Simulation summary

According to rVV10, Ge2Bi2Se5 in R3m, no. 160 has a bulk modulus of 35 GPa. According to HSE06, delta′-NbN in P63/mmc (+1.5% uniaxial strain along [1-100]) has a lowest optical phonon at the zone centre (negative if imaginary) of 170.4 cm⁻¹. At the optB88-vdW level, In2SnI4 in C2/m, no. 12 shows a calculated smallest direct gap of 1.682 eV. At the PBEsol level, RhIn in P6_3/mmc, no. 194 (fixed PdIn cell) (remark: doubtful) shows a mean Fermi velocity of 2.375 10⁵ m/s. At the r2SCAN level, Zr2Nb2Cu in I4/mmm, no. 139 shows a resistivity from phonons at 300 K (in the basal plane) of 33.57 μΩ cm, a resistivity from phonons at 300 K (along c) of 78.67 μΩ cm, an electron-phonon coupling constant λ of 0.767 and an electrons' mean free path at 300 K of 2.573 nm. Experimentally, unstrained V2O5 (Pmmn) has a volume of 12.65 Å³/atom (diffraction). At the rVV10 level, vanadium pentoxide in P-1, no. 2 (uniaxial [100] strain of +2%) shows a volume of 13.4 Å³/atom. According to LDA, MgHfAu2Si2 in P-6m2 has a density of states within about 0.2 eV of the Fermi level of 0.288 states/eV per atom. At the PBEsol level, AlW2C2 in Immm, no. 71 shows a volume of 11.4 Å³/atom. At the HSE06+D3 level, Al2S2IBr in Cm, no. 8 (shear strain of +2.4% between the [010] and [100] directions) shows a calculated band gap of 2.84 eV. At the r²SCAN+D3(BJ)-ATM level, CaMg2H6 in P4/mmm (+1.6% biaxial strain in the (110) plane) shows a static dielectric constant of 12.5. At the PET-OMat-S (machine-learned potential) level, NiSn in P63/mmc (remark: without LO-TO splitting) shows a highest zone-center phonon of 251 cm-1. At the SCAN+rVV10 level, K2Ta2SeS3 in P3m1, no. 156 shows a hole mass (harmonic mean over directions) of 0.483 m_e. According to PET-OMat-S (machine-learned potential), strontium thioaluminate in I422, no. 97 (+0.8% equibiaxial strain in (110)) has a volume of 24.3 Å³/atom. According to HSE12s, SrAgCuSi2 in F222, no. 22 has a calculated band gap of 0.00 eV. At the M05-2X level, Sb3AlSe2S2Te2 in Cm, no. 8 shows a calculated band gap of 3.06 eV. According to PET-OMAD-S (machine-learned potential), CsTlCu2Br3Cl in P1 has a bulk modulus of 10 GPa. According to PBEsol, Rb2ScInIBr5 in P1 has a calculated band gap of 2.07 eV. At the HSE06 level, Cs4H3F in I4/mmm shows a calculated band gap of 3.40 eV. According to LDA, K2TeBr4 in I4/mmm, no. 139 has a formation energy of -1.37 eV/atom. According to GFN1-xTB (tight binding), SnGe5Si2 in Cmm2 (+4.5% biaxial strain in the (001) plane) has a density of states within about 0.2 eV of the Fermi level of 0.074 states/eV per atom, an energy relative to the unstrained cell of 28.59 meV/atom and a mean in-plane stress, positive in tension of 3.927 GPa. At the WC level, Cs2KRbAu2P2 in Pm shows an energy of mixing from Cs3RbAu2P2 and K3RbAu2P2 in the Pm structure of 8.686 meV/atom. Experimentally, unstrained RuAl (Pm-3m) has a volume of 13.39 Å³/atom (diffraction). According to HSE06, CsCl-type ruthenium aluminide (uniaxial [111] strain of -4.5%) has a volume of 12.8 Å³/atom. When unstrained MnB2 (P6/mmm) is measured, the ordered moment is 2.6 μB (powder, for Mn, neutron diffraction). According to optB88-vdW, AlB2-type manganese diboride (shear strain of +3.38% between the [0001] and [11-20] directions) has a density of states within about 0.4 eV of the Fermi level of 0.285 states/eV per atom, a largest spin moment on one atom of 2.273 μB, an energy relative to the unstrained cell of 3.395 meV/atom and a shear stress of 4.199 GPa. According to PBEsol, TiRu2RhAl2 in Cmmm has a bulk modulus of 222 GPa.